Task: estimate the r2SCAN result for AlGa2P3 [P3m1].
Answer: calculated band-gap energy 1.9 eV

Q: What does PBE+D3 give for ordered Sn0.5Ge0.5 [Pmma] (applied [100]–[010] shear of +2.25%) (remark: doubtful)?
A: The density of states within about 0.2 eV of the Fermi energy is 0.107 states/eV per atom.

Q: What does LDA give for C2Ge2Si3Sn [P3m1]?
A: The density of states within about 0.4 eV of the Fermi energy is 0.258 states/eV per atom.

Task: estimate the PBEsol result for cubic double perovskite MnMoO6Sr2 (remark: doubtful).
Answer: atomic volume 11 Å³ per atom
Experimentally, MnMoO6Sr2 (P21/c) has a volume of 12.81 Å³/atom (diffraction).

Q: What does rev-vdW-DF2 give for ordered GeS0.5Se0.5 [Pmn21]?
A: The direction-averaged hole mass mh (harmonic mean) is 0.301 m0.

Task: estimate the optB88-vdW result for AsNb3P2 [C2].
Answer: calculated band-gap energy 0.0 eV

Task: estimate the SevenNet-0 (machine-learned potential) result for CoCuSi2W8 [P422].
Answer: bulk modulus 297 GPa

Q: What does HSEsol give for PbF4 [I4/mmm] (on the lattice of SnF4)?
A: The calculated band-gap energy is 3.5 eV.